DFT results

Q: What does PBEsol give for Ni3Sn4 (C2/m, #12) (at 20 GPa) (remark: without LO-TO splitting)?
A: The highest zone-center phonon is 311 cm-1.

Task: estimate the HSE06 result for Ba2SbZnN (P4/mmm, #123).
Answer: density of states within about 0.2 eV of the Fermi level 0.326 states/eV per atom

Q: What does r2SCAN give for LiLuNiSn (F-43m, #216) ((001) in-plane biaxial strain of +2%, no out-of-plane cell relaxation)?
A: The lowest optical phonon at the zone centre (negative if imaginary) is 134.5 cm⁻¹.

Q: What does PBE0 give for CsNaMg2As2 (P4mm, #99)?
A: The computed band gap is 2.03 eV.

Task: estimate the SevenNet-0 (machine-learned potential) result for SrCdIn2Sn (I4mm, #107).
Answer: lowest optical phonon at the zone centre (negative if imaginary) 17.51 cm⁻¹

Q: What does vdW-DF-C09 give for CuAu2In (P4/mmm, #123)?
A: The volume is 16.9 Å³/atom.

Experimentally, Ba3SrTa2O9 (P63/mmc) has a volume of 16.34 Å³/atom (diffraction).
Q: What does r2SCAN+D3(BJ)-ATM give for Ba3SrTa2O9 (P-3m1)?
A: The volume is 15.4 Å³/atom.

Q: What does r2SCAN give for Ti2RhPtGe2 (P-6m2, #187)?
A: The lowest optical phonon at the zone centre (negative if imaginary) is 65.74 cm⁻¹.

Task: estimate the r2SCAN result for Ru2RhCo (P2/m, #10).
Answer: mean Fermi velocity 4.630 10⁵ m/s, Drude plasma energy (mean over directions) 8.336 eV and resistivity times mean free path, ρλ (mean over directions) 4.291 10⁻¹⁶ Ω m²

Task: estimate the SevenNet-l3i5 (machine-learned potential) result for 2H-AuAlO2 (P6_3/mmc, #194).
Answer: formation energy -1.89 eV/atom

Task: estimate the LDA+SOC result for WCo (Pmma) (+1.5% biaxial strain in the (001) plane) (remark: without LO-TO splitting).
Answer: highest zone-center phonon 272 cm-1

Q: What does PBEsol give for Zn3SbI3 (Pm, #6)?
A: The volume is 33.1 Å³/atom.

Task: estimate the WC result for CaYCuGa (F-43m, #216) (remark: without LO-TO splitting).
Answer: highest zone-center phonon 208 cm-1

Task: estimate the HSE06 result for Zr6Ta3Ir2Rh (Cmmm) (+2.25% biaxial strain in the (100) plane, other dimensions held).
Answer: density of states within about 0.4 eV of the Fermi level 0.660 states/eV per atom, energy relative to the unstrained cell 21.41 meV/atom and mean in-plane stress, positive in tension 7.693 GPa

Q: What does LDA give for Ta3NbAsN3 (Cm, #8) (remark: doubtful: it includes the strain energy of another functional's geometry)?
A: The formation energy is -1.02 eV/atom.

In experiments on unstrained SiC (3C (zinc blende), F-43m), the highest zone-centre phonon is 797.5 cm⁻¹ (292 K, FTIR reflectance).
Q: What does r2SCAN give for β-carborundum (+1% biaxial strain parallel to (111)) (remark: without LO-TO splitting)?
A: The highest zone-center phonon is 793 cm-1.